r²SCAN+rVV10 run on orthorhombic Sr2CaBr6 in Pnma, no. 62 finished: magnetization M = 0.00 μB per atom
r²SCAN+rVV10 run on monoclinic AgPbI3 in P2_1/m, no. 11 finished: V/N = 38.0 Å³ per atom
DFT (PBE) run on tetragonal DyTiGe in P4/nmm, no. 129 finished: D_calc = 7.43 g/cm^3, energy relative to competing phases = -19 meV/atom, total DOS at the Fermi energy = 0.75 per eV per atom
DFT (r2SCAN) run on triclinic FeCr3S6 in P-1, no. 2 finished: magnetization M = 0.40 μB per atom
hybrid DFT (HSE06) run on T-La2CuO4 in I4/mmm, no. 139 finished: calculated lowest direct bandgap = 3.16 eV, D_calc = 7.16 g/cm^3 [experiment: La2CuO4 (Cmce): density 7.03 g/cm³ (single crystal, annealed in N2)]
DFT (PBE) run on hexagonal Hf3ZrN4 in P-6m2, no. 187 finished: D_calc = 11.93 g/cm^3, energy relative to competing phases = -26 meV/atom, cohesion energy = 7.53 eV/atom, total DOS at the Fermi energy = 0.10 per eV per atom
DFT (PBEsol) run on orthorhombic CsRb(SCN)2 in Pmm2, no. 25 finished: V/N = 25.9 Å³ per atom
DFT (r2SCAN) run on VNiAs in P-62m finished: heat of formation = -0.49 eV/atom
DFT (r2SCAN) run on triclinic KHgScO3 in P-1, no. 2 finished: D_calc = 5.86 g/cm^3, energy relative to competing phases = 19 meV/atom, cohesion energy = 4.47 eV/atom
DFT (r2SCAN) run on rhombohedral Ti2Ni3Sn2 in R3m, no. 160 finished: V/N = 15.4 Å³ per atom
r²SCAN+U run on epsilon-Fe2O3 finished: calculated E_gap = 2.21 eV [experiment: Fe2O3 (Pna21): band gap 2.1 eV (film, Tauc plot)]
PBEsol+DMFT at 600 K run on zinc-blende CoO in F-43m, double counting: following, kelvin: 600 finished: spectral weight on magnetic ions normalised to the total at the poorer edge of the DMFT energy gap, assigned 0 if there is no gap or a broad band sets it = 0.0 %
DFT (r2SCAN) run on rhombohedral Ni3N in R-3c, no. 167 finished: V/N = 9.7 Å³ per atom
r²SCAN+U run on NaCr2F6 in Cccm (remark: the magnetic order is undecided) finished: magnetization M = 0.33 μB per atom
DFT (r2SCAN) run on ReOCl3 in C2/m finished: magnetization M = 0.00 μB per atom
DFT (r2SCAN) run on KLa2Zn3Sn3 in P-6m2 finished: heat of formation = -0.56 eV/atom